DFT results

DFT-r2SCAN gives monoclinic ordered Si0.5Ge0.125Sn0.375 in Cm a shortest distance from Sn to its first shell of neighbours of 2.578 Å and a longest distance from Sn to its first shell of neighbours of 2.728 Å.
DFT-PBEsol gives hexagonal CsScTe2 in P63/mmc a bulk modulus of 32 GPa.
DFT-PBEsol gives cubic NbTa2Mo in F-43m (lattice parameters set to NbW2Mo values) a density of states within about 0.2 eV of the Fermi level of 0.972 states/eV per atom, a Drude plasma energy (mean over directions) of 9.035 eV and a resistivity times mean free path, ρλ (mean over directions) of 4.715 10⁻¹⁶ Ω m².
DFT-r2SCAN predicts that rhombohedral ScC3O6H3 in R3m (lattice parameters set to YC3O6H3 values) has a static dielectric constant of 13.9.
DFT (LDA) predicts that rhombohedral ordered Ta0.75Nb0.25Se2 in R-3m has a formation energy of -0.82 eV per atom.
DFT-HSE06 predicts that tetragonal Li2TlI3 in P-4m2 (at p = 4 GPa) has a calculated smallest direct gap of 4.117 eV.
DFT-PBEsol gives CsRb2As in Fm-3m (remark: doubtful) a mean electronic relative permittivity of 7.985 and a long-wavelength refractive index (mean over directions) of 2.826.
DFT-HSE06 gives cubic ZnTiIrGa in F-43m (lattice parameters set to MgTiIrGa values) a mean distance to the nearest neighbour of 2.680 Å and a mean distance from the Zn site to its 8 nearest neighbours of 2.680 Å.
DFT-r2SCAN predicts that trigonal Al3AsSb2 in P-3m1 has a density of 5.101 g/cm³, a mean distance to the nearest neighbour of 2.741 Å, a lattice constant a of 3.867 Å, a lattice constant c of 10.04 Å and a mean distance from the Al site to its 6 nearest neighbours of 2.794 Å.
TASK predicts that Ruddlesden-Popper distrontium titanate ([110], [001] shear strain component = +2.4%) has a calculated band gap of 2.85 eV. In experiments on unstrained Sr2TiO4 (I4/mmm), the band gap is 3.52 eV (powder, 295 K, diffuse reflectance).
DFT-r2SCAN predicts that rhombohedral Mg2Pb3S4Se in R3m (remark: without LO-TO splitting) has a highest zone-center phonon of 345 cm⁻¹.
HSE06+BSE predicts that MgAgCl3 in R-3 (+4.5% biaxial strain in the (0001) plane) has a binding energy of the lowest direct exciton of 0.650 eV, an energy of the lowest bright exciton of 4.016 eV and a refractive index at 589 nm with excitons of 1.955.